{"formula": "Fe2O3", "sg": "Imma, #74", "xc": "hybrid DFT (HSE06)", "mean atomic volume [Å³/atom]": 11, "lab value": "Fe2O3 (R-3c): volume = 10.04 Å³/atom (diffraction)"}
{"formula": "BaReO3", "sg": "P63/mmc", "xc": "hybrid DFT (HSE06)", "formation energy [eV atom⁻¹]": -2.1}
{"formula": "SnS3", "sg": "P2_1/m, #11", "xc": "r2SCAN+rVV10", "rigidity modulus [GPa]": 10, "elastic modulus (E) [GPa]": 25}
{"formula": "GeTaS4", "sg": "I-42m", "xc": "r2SCAN+rVV10", "formation energy [eV atom⁻¹]": -0.6}
{"formula": "ZrGeSiO6", "sg": "P312, #149", "xc": "DFT (r2SCAN)", "formation energy [eV atom⁻¹]": -2.8}
{"formula": "InMo(BO3)2", "sg": "C2/c", "xc": "DFT (r2SCAN)", "mean atomic volume [Å³/atom]": 10}
{"formula": "ordered Hf0.5Zr0.5SnO3", "sg": "Pc, #7", "xc": "r2SCAN+rVV10", "mean atomic volume [Å³/atom]": 14}
{"formula": "Ba8In6O17", "sg": "C2/m", "xc": "G0W0@r2SCAN", "lowest direct QP gap from one-shot GW starting from r2SCAN [eV]": 2.06, "G₀W₀/r²SCAN gap difference E_g(direct) − E_g(fundamental) [eV]": 0.00}
{"formula": "FeWBr3Cl3", "sg": "Pmma, #51", "xc": "derived from the RPA on the spins' coupling (on r2SCAN+U's orbitals)", "energy gain of the best antiparallel spin arrangement over parallel alignment in the random phase approximation [meV per magnetic atom]": 274}
{"formula": "ZrTa2O6", "sg": "P2_1/c, #14", "xc": "hybrid DFT (HSE06)", "mean atomic volume [Å³/atom]": 12}
{"formula": "Ni2VGe", "sg": "P63/mmc", "xc": "linear response in PBEsol", "electron-phonon coupling parameter λ_el-ph": 0.45}
{"formula": "Na4CuNi2MnF12", "sg": "Cc, #9", "xc": "DFT (r2SCAN)", "mean atomic volume [Å³/atom]": 12}
{"formula": "Hg2CdSeS2", "sg": "Cmc21", "xc": "r2SCAN+rVV10", "density [g/cm^3]": 6.86, "E_hull (compound itself excluded from the hull) [meV per atom]": 43, "crystal binding energy relative to isolated atoms [eV atom⁻¹]": 2.33}
{"formula": "ordered CsMnSn0.5Ge0.5F3", "sg": "C222_1, #20", "xc": "r2SCANh", "theoretical bandgap [eV]": 1.8}
{"formula": "Zr", "sg": "Fmmm", "case": "no spin", "xc": "DFT (r2SCAN)", "density [g/cm^3]": 6.49, "crystal binding energy relative to isolated atoms [eV atom⁻¹]": 5.58, "Fermi-level density of states [per eV per atom]": 0.793, "lab value": "Zr (P63/mmc): density = 6520 kg/m³, or 6.52 g/cm³ (standard conditions), cohesive energy = 6.31 eV per atom (sublimation energy)"}
{"formula": "AuAl5Si4", "sg": "Cmcm, #63", "xc": "DFT (r2SCAN)", "density [g/cm^3]": 3.96, "E_hull (compound itself excluded from the hull) [meV per atom]": 135, "crystal binding energy relative to isolated atoms [eV atom⁻¹]": 4.02, "Fermi-level density of states [per eV per atom]": 0.26}